Calculated properties

Calculations on orthorhombic perovskite lanthanum gallate (+3.6% shear strain between [100] and [010]) with DFT (PBEsol) yield a theoretical band gap of 3.61 eV. Experiment gives unstrained LaGaO3 (orthorhombic perovskite, Pnma) a band gap of 4.4 eV. With DFT (PBEsol), we obtain for Mn4TlAl (space group Cmmm, #65) a theoretical band gap of 0.00 eV. Calculations on Cs3H2I (space group P-3m1, #164) with AM05 yield a theoretical band gap of 2.73 eV. Calculations on Pb2Cd2Se3Te (space group Pm, #6) with hybrid DFT (HSE06) yield a theoretical band gap of 1.27 eV. Calculations on half-Heusler TaRuSb (+3.6% uniaxial strain along [001], other dimensions held) with hybrid DFT (HSE06) yield a theoretical band gap of 1.23 eV. With HISS, we obtain for RuTi2 (space group I4/mmm, #139) a theoretical band gap of 0.00 eV. With SCAN0, we obtain for SnGe3O6 (space group R3) (at 0.5 GPa) a theoretical band gap of 4.79 eV. Calculations on CdZn3GeO6 (space group R3m, #160) (on the lattice of CdZn3SnO6) with PBEsol0+SOC yield a theoretical band gap of 1.99 eV. Calculations on ordered Ge0.5Si0.5C (space group R3m, #160) (+1% uniaxial strain along [0001]) with GFN1-xTB (tight binding) yield a theoretical band gap of 0.66 eV. With HSE06+D3, we obtain for GaBr2I (space group C2/m, #12) (at 1 GPa) a theoretical band gap of 3.81 eV. With DFT (PBEsol), we obtain for ordered KSe0.5S0.5 (space group P63mc, #186) a theoretical band gap of 1.16 eV. With BLYP, we obtain for Hf2Ta2Al3 (space group P6/mmm) a theoretical band gap of 0.00 eV. With DFT (PBEsol), we obtain for CdS (cadmium sulfide) (space group P42/mnm, #136) (-1.2% uniaxial strain along [110]) a theoretical band gap of 1.19 eV. In the lab, unstrained CdS (phase not stated) shows a band gap of 2.4 eV (bulk macrocrystals). Calculations on CsIF6 (cesium hexafluoroiodate(V)) (space group R-3, #148) (+2% biaxial strain in the (10-10) plane) with evGW0@r²SCAN yield a theoretical band gap of 7.44 eV. Calculations on W2IrCo (space group Pmmm, #47) with TM yield a theoretical band gap of 0.00 eV. With hybrid DFT (HSE06), we obtain for LuNbN2 (space group P63/mmc) a theoretical band gap of 0.51 eV. Calculations on NaAlHfO4 (space group I-4, #82) with DFT-LDA yield a theoretical band gap of 4.07 eV. With hybrid DFT (HSE06), we obtain for LaYV2O8 (space group I-4m2) a theoretical band gap of 4.64 eV. With RS-DDH+SOC, we obtain for Pb3CdSSe3 (space group Cm, #8) a theoretical band gap of 0.70 eV. Calculations on CoGe (cobalt monogermanide) (space group Pnma, #62) (-3% biaxial strain in the (010) plane) with DFT-LDA yield a theoretical band gap of 0.00 eV. When unstrained CoGe (P213) is measured, the band gap is 0 eV (metallic, no gap). With RS-DDH, we obtain for K2NiF4-type Ba2ZrO4 a theoretical band gap of 5.31 eV. Calculations on Ga4B2N4AsP (space group Cm, #8) with DD-r²SCANH yield a theoretical band gap of 2.10 eV. Calculations on BaMg3 (space group P63/mmc, #194) (on the lattice of CaMg3) with hybrid DFT (HSE06) yield a theoretical band gap of 0.00 eV. With hybrid DFT (HSE06), we obtain for wurtzite silicon carbide (+1.6% uniaxial strain along [1-100]) a theoretical band gap of 3.23 eV. Experiment gives unstrained SiC (2H, P63mc) a band gap of 3.3 eV (indirect).